Computed values

Compound	Symmetry	System	Functional	Remark	Result	experimental value
tetragonal NaMg2AlS4	I-42m, tetragonal	-	PBEsol+D3(BJ)	-	calculated largest energy gap near the Fermi level 3.232 eV; calculated occupied-unoccupied gap 3.232 eV	-
monoclinic ZrPt3S3Se5	Pm, monoclinic	phosphorus incorporated on the sulfur sublattice (next to 2 Pt and 1 Zr), 1 in every 6 substituted	HSE06+D3(BJ)	-	calculated largest energy gap near the Fermi level 0.285 eV; calculated occupied-unoccupied gap 0.000 eV	-
monoclinic FeOBr	P2/c, monoclinic	neutral native oxygen interstitial, 24 atoms/cell	rVV10	-	calculated largest energy gap near the Fermi level 0.265 eV; calculated occupied-unoccupied gap 0.265 eV	-
orthorhombic Pb2CdS3	Immm, orthorhombic	neutral lead-site vacancy, 30 atoms/cell	hybrid DFT (HSE06)	-	calculated largest energy gap near the Fermi level 1.443 eV; calculated occupied-unoccupied gap 0.000 eV	-
GaAlSeS	P3m1	neutral S vacancy, 36-atom cell	HSE06+D3(BJ)	-	calculated largest energy gap near the Fermi level 1.351 eV; calculated occupied-unoccupied gap 1.351 eV	-
Ba2LaTaO6	C2/m	S substituting for O (4-fold site), 4.17% S	r²SCAN+rVV10	-	calculated largest energy gap near the Fermi level 3.526 eV; calculated occupied-unoccupied gap 3.526 eV	-
orthorhombic InAlPSb	P222_1, orthorhombic	arsenic incorporated on the antimony sublattice, x_As = 6.25%	WC	-	calculated largest energy gap near the Fermi level 0.331 eV; calculated occupied-unoccupied gap 0.331 eV	-
trigonal Sn3Br2I4	P-3m1, trigonal	silver incorporated on the tin sublattice (next to 3 Br and 3 I), 1 in every 12 substituted	hybrid DFT (HSE06)	-	calculated largest energy gap near the Fermi level 2.320 eV; calculated occupied-unoccupied gap 0.000 eV	-
double perovskite Ba2YSbO6	Fm-3m, cubic	-	HSE12	-	calculated largest energy gap near the Fermi level 6.183 eV; calculated occupied-unoccupied gap 6.183 eV	-
trigonal MgCd5Se2Te4	P3m1, trigonal	-	DSH	-	calculated largest energy gap near the Fermi level 1.682 eV; calculated occupied-unoccupied gap 1.682 eV	-
trigonal Zn3S2Se	P3m1, trigonal	arsenic incorporated on the selenium sublattice, 1 in every 4 substituted	DFT (PBEsol)	doubtful: the moment doesn't fit the electron count, so bands are partly filled on this k-mesh	calculated largest energy gap near the Fermi level 1.007 eV; calculated occupied-unoccupied gap 0.000 eV	-
monoclinic IrN2	P2_1/c, monoclinic	-	PBE0	-	calculated largest energy gap near the Fermi level 1.906 eV; calculated occupied-unoccupied gap 1.906 eV	-
triclinic AgC4NH3I	P-1, triclinic	gallium incorporated on the carbon sublattice (site 3 of 4), 1 in every 16 substituted	rVV10	-	calculated largest energy gap near the Fermi level 1.209 eV; calculated occupied-unoccupied gap 0.220 eV	undoped AgC4NH3I (P-1): optical gap = 2.92 eV (powder, diffuse reflectance)
InBiS	-	nanosheet	HISS	-	calculated largest energy gap near the Fermi level 2.172 eV; calculated occupied-unoccupied gap 2.172 eV	-
rhombohedral Mn2Cr3AlSe8	R-3m, rhombohedral	arsenic incorporated on the selenium sublattice (next to 3 Cr and 1 Mn), 1 in every 16 substituted	AK13	-	calculated largest energy gap near the Fermi level 0.413 eV; calculated occupied-unoccupied gap 0.000 eV	-
trigonal Ca4Mg3H14	P31m, trigonal	-	DD-r²SCANH	-	calculated largest energy gap near the Fermi level 5.241 eV; calculated occupied-unoccupied gap 5.241 eV	-
rock-salt GaN	Fm-3m, cubic	-	DFT-LDA	-	calculated largest energy gap near the Fermi level 0.294 eV; calculated occupied-unoccupied gap 0.294 eV	GaN (2H, P63mc): band gap = 3.39 eV (300 K)
cubic BaSnO3	Pm-3m	-	LDA (VWN)	-	calculated largest energy gap near the Fermi level 0.776 eV; calculated occupied-unoccupied gap 0.776 eV	band gap = 2.99 eV (cubic perovskite, single crystal, 300 K, optical absorption)
rhombohedral Al3B2N5	R3m, rhombohedral	neutral aluminum-site vacancy (site 2 of 3), 40 atoms/cell	PBE0	doubtful: the moment doesn't fit the electron count, so bands are partly filled on this k-mesh	calculated largest energy gap near the Fermi level 1.278 eV; calculated occupied-unoccupied gap 0.000 eV; net spin magnetisation per cell 1.222 μB; maximum atom-resolved spin moment 0.679 μB	-
SnZnO2	P-1	-	HISS	-	calculated largest energy gap near the Fermi level 2.833 eV; calculated occupied-unoccupied gap 2.833 eV	-
monoclinic ZnN4H8Cl2	C2/m, monoclinic	sulfur incorporated on the chlorine sublattice, 1 in every 6 substituted	GW (G₀W₀@r²SCAN)	-	calculated largest energy gap near the Fermi level 3.446 eV; calculated occupied-unoccupied gap 2.735 eV	-
orthorhombic SrSnO3	Imma, orthorhombic	sulfur incorporated on the oxygen sublattice (3-fold site), x_S = 4.17%	hybrid DFT (HSE06)	-	calculated largest energy gap near the Fermi level 2.959 eV; calculated occupied-unoccupied gap 2.959 eV	undoped SrSnO3 (Pnma): band gap = 3.93 eV
triclinic TlSbSe2	P1, triclinic	-	AK13	-	calculated largest energy gap near the Fermi level 1.376 eV; calculated occupied-unoccupied gap 1.376 eV	TlSbSe2 (monoclinic, P21): band gap = 0.82 eV (single crystal)
zircon-type LuVO4	-	titanium incorporated on the lutetium sublattice, 1 in every 6 substituted	hybrid DFT (HSE06)	doubtful	calculated largest energy gap near the Fermi level 2.228 eV	undoped LuVO4 (I41/amd): band gap = 3.8 eV (single crystal)
monoclinic SnPt2S2Se4	Cm, monoclinic	neutral selenium-site vacancy (site 2 of 4), 36 atoms/cell	HSE06+D3(BJ)	-	calculated largest energy gap near the Fermi level 0.535 eV; calculated occupied-unoccupied gap 0.535 eV	-
triclinic Pb5SnSSe5	P1, triclinic	-	DFT (r2SCAN)	-	calculated largest energy gap near the Fermi level 0.512 eV; calculated occupied-unoccupied gap 0.512 eV	-
triclinic In3B2As4Sb	P1, triclinic	sulfur incorporated on the arsenic sublattice (site 2 of 4), 1 in every 16 substituted	hybrid DFT (HSE06)	-	calculated largest energy gap near the Fermi level 0.587 eV; calculated occupied-unoccupied gap 0.000 eV	-
Ca4Hf4O11	Pm	Nb substituting for Hf (6-fold site), 1 in 8	DD-RSH-CAM	-	calculated largest energy gap near the Fermi level 3.683 eV; calculated occupied-unoccupied gap 1.506 eV; net spin magnetisation per cell 1 μB; maximum atom-resolved spin moment 0.558 μB	-
monoclinic Mg5CuO6	C2/m, monoclinic	gold incorporated on the copper sublattice, 1 in every 4 substituted	DFT (r2SCAN)	-	calculated largest energy gap near the Fermi level 1.762 eV; calculated occupied-unoccupied gap 0.560 eV	-
hexagonal BaTiO3	P63/mmc	As substituting for O (site 1 of 2), 1 in 18	DFT (PBEsol)	doubtful	calculated largest energy gap near the Fermi level 0.479 eV	BaTiO3 (P4mm): band gap = 3.2 eV (undoped)
triclinic ordered WS1.5Se0.5	P1, triclinic	-	DD-r²SCANH	-	calculated largest energy gap near the Fermi level 1.506 eV; calculated occupied-unoccupied gap 1.506 eV	-
GeSSe	-	nanosheet	DFT-LDA	-	calculated largest energy gap near the Fermi level 0.312 eV; calculated occupied-unoccupied gap 0.312 eV	-